First-principles data

Formula & Space group & System & Method & Result & experimental value \\
\hline
RbNaH2O2 & Pm & - & GGA-PBEsol & lattice constant a 4.214 Å; b-axis lattice constant 4.015 Å; cell length c 5.913 Å; density 2.513 g/cm³; average nearest-neighbor distance 1.485 Å; conventional unit-cell parameter β 109.8 deg & - \\
rhombohedral Sn$_{2}$Ge$_{3}$Si$_{3}$ & R3m & - & GGA-PBE & lattice constant a 4.152 Å; cell length c 40.79 Å; density 4.414 g/cm³; average nearest-neighbor distance 2.485 Å & - \\
pilsenite (Bi4Te3) & R-3m & -3% biaxial strain in the (0001) plane & GGA-PBE & lattice constant a 4.374 Å; cell length c 44.66 Å; density 8.206 g/cm³; average nearest-neighbor distance 3.101 Å; smallest first-neighbour distance of tellurium 3.082 Å; longest center-to-vertex distance in the Te coordination polyhedron 3.268 Å & unstrained Bi4Te3 (pilsenite, R-3m): a = 4.446, c = 41.94 Å (X-ray diffraction), density = 8.45 g/cm³ \\
Li4V3Co3O12 & F222 & - & PBE+U & lattice constant a 5.621 Å; b-axis lattice constant 8.886 Å; cell length c 16.93 Å & - \\
rock-salt sodium fluoride & Fm$\bar{3}$m & biaxially strained by +2% in the (111) plane & GGA-PBE & lattice constant a 4.738 Å; density 2.624 g/cm³; average nearest-neighbor distance 2.369 Å; smallest first-neighbour distance of sodium 2.369 Å; longest center-to-vertex distance in the Na coordination polyhedron 2.369 Å; strain component in the direction normal to (111) -1.385 % & unstrained NaF (Fm-3m): density = 2.79 g/cm³ (293 K); unstrained NaF (rock salt, Fm-3m): a = 4.64 Å \\
ZrSi2O6 & C2 & +2% uniaxial strain along [100] & GGA-PBE & lattice constant a 10.18 Å; b-axis lattice constant 4.989 Å; cell length c 5.834 Å; density 2.729 g/cm³; average nearest-neighbor distance 1.671 Å; smallest first-neighbour distance of silicon 1.632 Å & - \\
monoclinic InVSe$_{4}$ & P2$_{1}$/c & ferromagnetically ordered & GGA-PBEsol & lattice constant a 6.263 Å; b-axis lattice constant 6.342 Å; cell length c 6.360 Å; density 6.335 g/cm³; average nearest-neighbor distance 2.510 Å; conventional unit-cell parameter β 91.86 deg & - \\
hexagonal Ti$_{6}$InPb & P$\bar{6}$m2 & - & DFT-LDA & lattice constant a 5.791 Å; cell length c 4.693 Å; density 7.423 g/cm³; average nearest-neighbor distance 2.848 Å; smallest first-neighbour distance of indium 2.896 Å; longest center-to-vertex distance in the In coordination polyhedron 2.900 Å & - \\
orthorhombic ZrNbTi$_{2}$Si$_{4}$ & Pmm2 & P = 10 GPa & GGA-PBEsol & lattice constant a 3.572 Å; b-axis lattice constant 7.537 Å; cell length c 4.277 Å; density 5.657 g/cm³; average nearest-neighbor distance 2.582 Å; smallest first-neighbour distance of niobium 2.566 Å & - \\
orthorhombic Sr$_{4}$Mn$_{2}$O$_{7}$ & Cmce & - & PBE+U & lattice constant a 12.75 Å; b-axis lattice constant 5.551 Å; cell length c 10.81 Å & - \\
EuSmB12 & Fm-3m & - & PBE+U & lattice constant a 8.289 Å & - \\
cubic TiCo & Pm$\bar{3}$m & P = 8 GPa & GGA-PBEsol & lattice constant a 2.897 Å; density 7.294 g/cm³; average nearest-neighbor distance 2.509 Å; smallest first-neighbour distance of titanium 2.509 Å; longest center-to-vertex distance in the Ti coordination polyhedron 2.509 Å; relative volume change -3.892 % & TiCo (Pm-3m) at ambient pressure: a = 2.992 Å (X-ray diffraction) \\
monoclinic SnGe$_{3}$Se$_{4}$ & Cm & - & GGA-PBEsol & lattice constant a 11.38 Å; b-axis lattice constant 7.990 Å; cell length c 4.038 Å; density 5.904 g/cm³; average nearest-neighbor distance 2.698 Å; conventional unit-cell parameter β 91.07 deg & - \\
orthorhombic Ti$_{3}$MoN$_{2}$ & Imm2 & [001] axis strained uniaxially by -1.5% & r²SCAN & lattice constant a 4.205 Å; b-axis lattice constant 4.173 Å; cell length c 8.467 Å; density 5.982 g/cm³; average nearest-neighbor distance 2.014 Å; smallest first-neighbour distance of nitrogen 1.969 Å & - \\
tetragonal CaNi$_{2}$Si$_{2}$ & I4/mmm & - & GGA-PBEsol & lattice constant a 3.948 Å; cell length c 9.579 Å; density 4.752 g/cm³; average nearest-neighbor distance 2.438 Å & a = 3.987, c = 9.672 Å (diffraction) \\
α-germanium(II) telluride & - & biaxially strained by +0.8% in the (0001) plane & GGA-PBEsol & lattice constant a 4.196 Å; cell length c 10.41 Å; density 6.284 g/cm³; average nearest-neighbor distance 2.840 Å; smallest first-neighbour distance of germanium 2.840 Å; longest center-to-vertex distance in the Ge coordination polyhedron 3.133 Å & unstrained GeTe (R3m): a = 4.173, c = 10.691 Å (300 K, diffraction); unstrained GeTe (rhombohedral, R3m): density = 6.19 g/cm³ \\
trigonal Ti$_{2}$Se$_{3}$Te & P3m1 & - & PBE+D3(BJ) & lattice constant a 3.492 Å; cell length c 12.66 Å; density 5.715 g/cm³; average nearest-neighbor distance 2.592 Å; smallest first-neighbour distance of titanium 2.520 Å; longest center-to-vertex distance in the Ti coordination polyhedron 2.796 Å & - \\
monoclinic Ta$_{2}$NbMoC$_{4}$ & Cm & biaxially strained by +1.6% in the (001) plane & GGA-PBE & lattice constant a 10.56 Å; b-axis lattice constant 3.193 Å; cell length c 5.440 Å; density 11.01 g/cm³; average nearest-neighbor distance 2.203 Å; smallest first-neighbour distance of carbon 2.185 Å & - \\
calcite-type vanadium(III) borate & R$\bar{3}$c & without spin polarization & GGA-PBE & lattice constant a 4.606 Å; cell length c 14.55 Å; density 4.089 g/cm³; average nearest-neighbor distance 1.512 Å & VBO3 (R-3c): a = 4.573, c = 14.32 Å (diffraction) \\
monoclinic TiWO$_{5}$ & Pm & - & GGA-PBEsol & lattice constant a 6.121 Å; b-axis lattice constant 3.709 Å; cell length c 7.336 Å; density 6.224 g/cm³; average nearest-neighbor distance 1.860 Å; conventional unit-cell parameter β 92.83 deg & - \\
monoclinic Fe$_{3}$Co$_{2}$Pt & P2/m & - & GGA-PBE & lattice constant a 2.589 Å; b-axis lattice constant 3.832 Å; cell length c 7.567 Å; density 10.76 g/cm³; average nearest-neighbor distance 2.449 Å; conventional unit-cell parameter β 98.89 deg & - \\
orthorhombic Ru$_{3}$Ir & Pmm2 & biaxially strained by -1.5% in the (010) plane & r²SCAN & lattice constant a 2.674 Å; b-axis lattice constant 4.327 Å; cell length c 4.638 Å; density 15.33 g/cm³; average nearest-neighbor distance 2.656 Å; smallest first-neighbour distance of iridium 2.661 Å & - \\
InSn3 & Fm-3m & +1.6% uniaxial strain along [111] & r²SCAN & lattice constant a 7.572 Å; density 7.210 g/cm³; average nearest-neighbor distance 3.256 Å; smallest first-neighbour distance of tin 3.252 Å; longest center-to-vertex distance in the Sn coordination polyhedron 3.357 Å; ⟨ε$_{⊥}$⟩ -1.040 % & - \\
monoclinic Ti$_{8}$Si$_{5}$Ge$_{3}$ & Pm & biaxially strained by +1% in the (001) plane & GGA-PBEsol & lattice constant a 8.469 Å; b-axis lattice constant 3.644 Å; cell length c 8.628 Å; density 5.193 g/cm³; average nearest-neighbor distance 2.615 Å; smallest first-neighbour distance of silicon 2.591 Å & - \\
orthorhombic Ti$_{2}$TaMoSi$_{4}$ & Pmm2 & biaxially strained by -1.5% in the (001) plane & GGA-PBE & lattice constant a 2.986 Å; b-axis lattice constant 8.012 Å; cell length c 4.999 Å; density 6.733 g/cm³; average nearest-neighbor distance 2.597 Å; smallest first-neighbour distance of tantalum 2.654 Å & - \\
hcp Zn & P63/mmc & +1.5% biaxial strain in the (11-20) plane & GGA-PBEsol & lattice constant a 2.635 Å; cell length c 4.843 Å; density 7.533 g/cm³; average nearest-neighbor distance 2.595 Å; smallest first-neighbour distance of zinc 2.595 Å; longest center-to-vertex distance in the Zn coordination polyhedron 2.868 Å & unstrained Zn (distorted hcp, P63/mmc): density = 7.14 g/cm³ (298 K); unstrained Zn (hcp, P63/mmc): a = 2.66, c = 4.95 Å \\
rhombohedral WMo$_{6}$ & R$\bar{3}$ & biaxially strained by -1% in the (0001) plane & GGA-PBEsol & lattice constant a 11.61 Å; cell length c 2.745 Å; density 11.80 g/cm³; average nearest-neighbor distance 2.693 Å; smallest first-neighbour distance of molybdenum 2.692 Å; longest center-to-vertex distance in the Mo coordination polyhedron 2.745 Å & - \\
Cr2SeTe & Amm2 & -0.75% biaxial strain in the (100) plane & GGA-PBEsol & lattice constant a 6.095 Å; b-axis lattice constant 3.852 Å; cell length c 6.529 Å; density 6.728 g/cm³; average nearest-neighbor distance 2.624 Å; smallest first-neighbour distance of chromium 2.583 Å & - \\
orthorhombic Hf$_{4}$ZrC$_{2}$N$_{3}$ & Imm2 & biaxially strained by -0.5% in the (001) plane & GGA-PBE & lattice constant a 3.248 Å; b-axis lattice constant 4.566 Å; cell length c 16.34 Å; density 11.94 g/cm³; average nearest-neighbor distance 2.266 Å; smallest first-neighbour distance of zirconium 2.283 Å & - \\
orthorhombic Eu$_{2}$SrCo$_{6}$P$_{6}$ & Immm & - & PBE+U & lattice constant a 3.772 Å; b-axis lattice constant 11.32 Å; cell length c 11.49 Å & - \\
monoclinic HfVO$_{4}$ & P2$_{1}$/c & [010] axis strained uniaxially by -0.8% & GGA-PBEsol & lattice constant a 5.544 Å; b-axis lattice constant 4.654 Å; cell length c 5.564 Å; density 7.411 g/cm³; average nearest-neighbor distance 1.936 Å; smallest first-neighbour distance of oxygen 1.900 Å & - \\
monoclinic ZrSn$_{2}$GeSi$_{2}$N$_{8}$ & Pm & [001] axis strained uniaxially by -1.5% & GGA-PBE & lattice constant a 8.345 Å; b-axis lattice constant 3.211 Å; cell length c 8.338 Å; density 4.807 g/cm³; average nearest-neighbor distance 1.854 Å; smallest first-neighbour distance of germanium 1.836 Å & - \\